DFT results

Calculations on ε-FeSi [P2₁3] with PET-OMAD-S (machine-learned potential) yield a G_Hill of 128.1 GPa, a VRH Young's modulus of 320.1 GPa, a second-order elastic constant C11 of 367.7 GPa, a second-order elastic constant C12 of 136.1 GPa, a second-order elastic constant C44 of 136.9 GPa and a ν (Hill average) of 0.250. Experiment gives it a shear modulus of 116.5 GPa (ultrasonic interferometry with synchrotron X-rays), a Young's modulus of 310 GPa, a C11 of 316.7 GPa (single crystal, 300 K), a C12 of 113 GPa (single crystal, 300 K) and a C44 of 125.2 GPa (single crystal, 300 K).
With PET-OMAD-S (machine-learned potential), we obtain for TiTaCN [P4/mmm] a second-order elastic constant C44 of 114.1 GPa, a ν (Hill average) of 0.266, a longitudinal acoustic velocity (polycrystalline average) of 6.885 km s⁻¹, a vt (polycrystal) of 3.887 km s⁻¹ and a Debye temperature from elastic constants of 593.9 K.